How well do first-principles methods describe benitoite-type TlGe3TaO9?

Volume
- calculated, r²SCAN+rVV10: 15.44 Å³/atom
- calculated, r²SCAN: 15.66 Å³/atom
- measured: 15.50 Å³/atom (diffraction)

Highest zone-center phonon (calculated without LO-TO splitting)
- calculated, r²SCAN: 988 cm⁻¹
- measured: 985 cm⁻¹ (powder, Raman)